Experiment gives unstrained TiN (Fm-3m) a volume of 9.49 Å³/atom (diffraction). When rocksalt TiN (Fm-3m) (under biaxial strain of +1.5% in the (001) plane) is calculated with DFT (PBEsol), the volume per atom is 9.5 A^3/atom.
When Cu3NbS4 (P-43m) is measured, the volume is 20.80 Å³/atom (294 K, diffraction). We ran DFT-LDA on sulvanite Cu₃NbS₄ (P-43m) and found that its volume per atom is 19.1 A^3/atom.
We ran PET-OMat-S (machine-learned potential) on PdNiGeSi (Pm) (biaxially strained by +4.5% in the (001) plane, cell otherwise fixed) and found that its E_strained − E_unstrained is 48.28 meV atom⁻¹ and its average in-plane stress (tensile positive) is 10.63 GPa.
When WMo3S6Se2 (Pm) (+0.5% uniaxial strain along [010]) is calculated with PBE+D3(BJ), the volume per atom is 18.0 A^3/atom.
When Cs₂CaZnBr₆ (Fm-3m) is calculated with PET-OMat-S+D3(BJ) (machine-learned potential), the formation energy per atom is -1.86 eV/atom.
We ran DFT-LDA on InPbS (R-3m) (remark: without LO-TO splitting) and found that its top zone-centre optical mode is 301 cm-1.
When PdCoOTe (R3m) is calculated with DFT (PBEsol), the formation energy per atom is -0.20 eV/atom.
We ran DFT (PBEsol) on Cd₃Mg₄O₇ (Imm2) (uniaxially strained by -1% along [010]) and found that its effective mass of electrons is 0.24 m0.
Experiment gives BiI (C2/m) a volume of 39.78 Å³/atom (diffraction). When beta-BiI (C2/m) is calculated with PBE+D3(BJ), the volume per atom is 39.4 A^3/atom.
When Ni₄Zn (R-3m) is calculated with DFT (PBE), the near-Fermi-level density of states (DOS, window half-width ≈ 0.2 eV) is 1.416 states/eV per atom, the spin polarization near the Fermi level is -63.18 % and the highest spin magnetic moment among all atomic sites is 0.621 μ_B.
We ran r2SCAN meta-GGA on AgBiI₄ (Imma) (+3% [100]/[001] shear strain) (remark: doubtful) and found that its reciprocal of the direction-averaged inverse hole effective mass is 1.209 m0.
We ran LDA (VWN) on SnNCl (P3m1) (uniaxially strained by -1% along [1-100]) and found that its calculated band gap E_g is 0.70 eV.
We ran DFT-LDA on AlYO₃ (P3m1) and found that its reciprocal of the direction-averaged inverse hole effective mass is 1.246 m0, its VRH shear modulus G is 31.21 GPa, its VRH Young's modulus is 85.88 GPa, its elastic constant C11 is 274.1 GPa and its elastic constant C12 is 147.9 GPa.
When Al₄SbAs₃ (P-43m) is calculated with r²SCAN+D3(BJ), the calculated band gap E_g is 1.07 eV.
When ZrTiS₄ (P-3m1) (under biaxial strain of +2.4% in the (0001) plane) is calculated with MACE-MPA-0+D3(BJ) (machine-learned potential), the lowest q = 0 optical phonon frequency ν_opt (minus sign if imaginary) is -75.87 cm-1.
Experiment gives ScPO4 (I41/amd) a band gap of 7.2 eV. When zircon-type ScPO₄ is calculated with LAK, the calculated band gap E_g is 5.48 eV.
We ran DFT (PBE) on CaZn₂O₃ (P3m1) and found that its effective mass of electrons is 0.25 m0.
When a sheet of GeBiSbTe4 (+2% uniaxial strain in its plane, at right angles to a shortest lattice vector) is calculated with DFT-LDA, the E_vac − E_CBM is 4.52 eV.
When Sc₅YN₆ (C2/m) is calculated with r2SCAN meta-GGA, the mean distance between the yttrium site and the 6 closest atoms is 2.349 Å.
When Ga₂Al₂PAs₃ (R3m) is calculated with HSE06 hybrid DFT, the calculated band gap E_g is 1.80 eV.
We ran DFT (PBEsol) on SrGaAl2As (P3m1) and found that its formation energy per atom is -0.39 eV/atom.
We ran revPBE on KNbCl₆ (F-43m) (remark: doubtful: it includes the strain energy of another functional's geometry) and found that its energy relative to the P21 phase is -1.96 meV atom⁻¹.
We ran r²SCAN+rVV10 on Ge₂Y₂O₅ (P-3m1) and found that its formation energy per atom is -2.26 eV/atom.
We ran MACE-MPA-0 (machine-learned potential) on Cs2AgTaS4 (Fddd) (+2% uniaxial strain along [001]) and found that its E_strained − E_unstrained is 0.774 meV atom⁻¹ and its uniaxial stress (tension positive) is 0.358 GPa.
Experimentally, unstrained LiNbO3 (R3c) has an optical gap of 3.85 eV (single crystal, congruent composition, absorption edge at 322 nm). We ran GLLB-SC on ferroelectric LiNbO₃ (R3c) (under biaxial strain of -3% in the (0001) plane) and found that its calculated band gap E_g is 6.03 eV.
When AlBN₂ (R3m) is calculated with DFT (PBEsol) (remark: without LO-TO splitting), the top zone-centre optical mode is 1022 cm-1.
We ran HSE06@PBE on AgGaSeTe (Cc) and found that its calculated band gap E_g is 1.14 eV.
We ran PET-OMat-S (machine-learned potential) on Co₃PbN (Pm-3m) and found that its formation energy per atom is 0.19 eV/atom.
When W2S3Se (Cm) (-1.5% uniaxial strain along [010]) is calculated with MACE-MPA-0+D3(BJ) (machine-learned potential), the volume per atom is 18.2 A^3/atom.
When Cs₃Cl₂Br (Immm) (uniaxially strained by -1.2% along [100]) is calculated with vdW-DF-cx, the E_strained − E_unstrained is 0.206 meV atom⁻¹ and the uniaxial stress (tension positive) is -0.126 GPa.
When Ge₅Si₃ (Cm) (+4.5% uniaxial deformation along [100], cell otherwise fixed) is calculated with Tersoff (force field), the E_strained − E_unstrained is 22.19 meV atom⁻¹ and the uniaxial stress (tension positive) is 7.069 GPa.
We ran PET-OMat-S (machine-learned potential) on SnNbH₄ (R-3m) and found that its volume per atom is 9.1 A^3/atom.